{"formula": "Sn2SeS3", "sg": "No. 166", "xc": "HSE06", "theoretical bandgap [eV]": 1.63}
{"formula": "aluminium orthophosphate", "sg": "No. 4", "case": "+2.4% biaxial strain in the (001) plane", "xc": "HISS", "lowest optical phonon frequency at Γ (imaginary shown as negative) [cm^-1]": 10.14}
{"formula": "Zn2AgZr", "sg": "No. 123", "xc": "r2SCAN", "D(E) averaged from about 0.2 eV below to about 0.2 eV above E_F [states/eV per atom]": 0.663, "isotropically averaged Drude plasma energy [eV]": 4.467, "basal-plane Drude plasma energy ħω_p [eV]": 3.810, "ħω_p,c [eV]": 5.553, "⟨ρλ⟩ (orientational average) [10⁻¹⁶ Ω m²]": 11.90, "ρλ figure of merit for basal-plane transport [10⁻¹⁶ Ω m²]": 15.31}
{"formula": "ZnCdCs2P2", "sg": "No. 187", "xc": "r2SCAN", "hole conductivity effective mass (directional harmonic mean) [m₀]": 0.189}
{"formula": "SnNa2GeCl6", "sg": "No. 146", "xc": "BLYP", "remark": "doubtful", "average high-frequency dielectric constant": 2.909, "isotropically averaged refractive index n(λ → ∞)": 1.705, "birefringence (n_e − n_o)": -0.020}
{"formula": "CrRh4CuGa2", "sg": "P4/mmm", "case": "at 5 GPa", "xc": "HSE06", "theoretical bandgap [eV]": 0.00}
{"formula": "MoCr3Ti2", "sg": "No. 166", "xc": "r2SCAN", "atomic volume [Å^3/atom]": 14.1}
{"formula": "ZnRu2Y3", "sg": "No. 123", "xc": "r2SCAN", "D(E) averaged from about 0.2 eV below to about 0.2 eV above E_F [states/eV per atom]": 0.644, "isotropically averaged Drude plasma energy [eV]": 5.069, "basal-plane Drude plasma energy ħω_p [eV]": 5.356, "ħω_p,c [eV]": 4.439, "⟨ρλ⟩ (orientational average) [10⁻¹⁶ Ω m²]": 11.34, "ρλ figure of merit for basal-plane transport [10⁻¹⁶ Ω m²]": 9.988}
{"formula": "chalcopyrite magnesium germanium diarsenide", "xc": "r2SCAN", "lattice parameter along the a axis [Å]": 5.957, "unit-cell edge length c [Å]": 11.11, "ρ_calc [g/cm^3]": 4.158, "mean distance to the closest neighbouring atom [Å]": 2.482, "Ge–neighbour distance averaged over the 4 closest atoms [Å]": 2.439}
{"formula": "Ga3Al2N3O3", "sg": "No. 25", "xc": "HSE06", "aggregate shear-wave velocity V_S [km/s]": 3.595, "Debye temperature from elastic constants [K]": 523.1}
{"formula": "Al2PtMo", "sg": "No. 123", "xc": "PBEsol", "remark": "doubtful: differences from other cells or methods may come from unequal k-meshes, smearings or other settings", "Voigt–Reuss–Hill shear modulus [GPa]": 67.08, "VRH Young's modulus [GPa]": 180.5, "elastic tensor component C11 [GPa]": 281.0, "elastic tensor component C12 [GPa]": 134.9, "elastic tensor component C13 [GPa]": 180.9, "elastic tensor component C33 [GPa]": 204.0}
{"formula": "In3AuBa2", "sg": "No. 8", "case": "+3% biaxial strain in the (001) plane", "xc": "r2SCAN", "atomic volume [Å^3/atom]": 32.2}
{"formula": "Ga3Pd2Sc3Si", "sg": "No. 189", "xc": "HSE06", "Voigt–Reuss–Hill shear modulus [GPa]": 57.18, "VRH Young's modulus [GPa]": 146.0, "elastic tensor component C11 [GPa]": 200.5, "elastic tensor component C12 [GPa]": 70.45, "elastic tensor component C13 [GPa]": 73.61, "elastic tensor component C33 [GPa]": 151.3}
{"formula": "Zn5MgO6", "sg": "No. 156", "xc": "r2SCAN", "static relative permittivity": 8.4}
{"formula": "SnZnPAs", "sg": "No. 24", "xc": "HSE06", "ρ_calc [g/cm^3]": 4.994, "mean distance to the closest neighbouring atom [Å]": 2.456, "lattice parameter along the a axis [Å]": 5.759, "unit cell dimension b [Å]": 5.786, "unit-cell edge length c [Å]": 11.58, "Zn–neighbour distance averaged over the 4 closest atoms [Å]": 2.442}
{"formula": "Ir2Rh", "sg": "Immm", "xc": "PBEsol", "D(E) averaged from about 0.2 eV below to about 0.2 eV above E_F [states/eV per atom]": 0.961, "avg. Fermi velocity v_F [10⁵ m/s]": 5.641, "isotropically averaged Drude plasma energy [eV]": 8.678, "⟨ρλ⟩ (orientational average) [10⁻¹⁶ Ω m²]": 4.540}
{"formula": "AlRuMo2", "sg": "No. 99", "xc": "PBEsol", "remark": "without LO-TO splitting", "highest Γ-point phonon frequency [cm^-1]": 337}
{"formula": "Al3B2NAs4", "sg": "No. 160", "xc": "r2SCAN", "atomic volume [Å^3/atom]": 16.5}
{"formula": "Cd2Hg3Zn3S8", "sg": "P3m1", "xc": "PBEsol", "elastic tensor component C33 [GPa]": 120.6, "elastic tensor component C44 [GPa]": 17.83, "Poisson's ratio ν_H in the Hill approximation": 0.357, "isotropic aggregate V_P [km/s]": 3.969, "aggregate shear-wave velocity V_S [km/s]": 1.872, "Debye temperature from elastic constants [K]": 221.3}
{"formula": "In3Ga2B2Bi7", "sg": "R3m", "xc": "r2SCAN", "lowest optical phonon frequency at Γ (imaginary shown as negative) [cm^-1]": 17.40}
{"formula": "MgCaSrN6C6O6", "sg": "No. 146", "xc": "r2SCAN+D3(BJ)-ATM", "atomic volume [Å^3/atom]": 10.2}
{"formula": "FeSi-type AlPd", "xc": "LDA", "ΔH_f [eV/atom]": -0.96, "experiment": "AlPd (phase not stated): formation enthalpy = -39 kcal/mol (298 K)"}
{"formula": "chalcopyrite copper indium selenide", "sg": "No. 122", "case": "+1.6% biaxial strain in the (110) plane", "xc": "r2SCAN", "remark": "without LO-TO splitting", "highest Γ-point phonon frequency [cm^-1]": 205, "experiment": "unstrained CuInSe2 (I-42d): highest zone-centre phonon = 212 cm⁻¹ (unpolarised far-infrared reflectivity)"}
{"formula": "Li3CeBi2", "sg": "P-3m1", "xc": "WC", "maximum local spin moment [μ_B]": 0.951}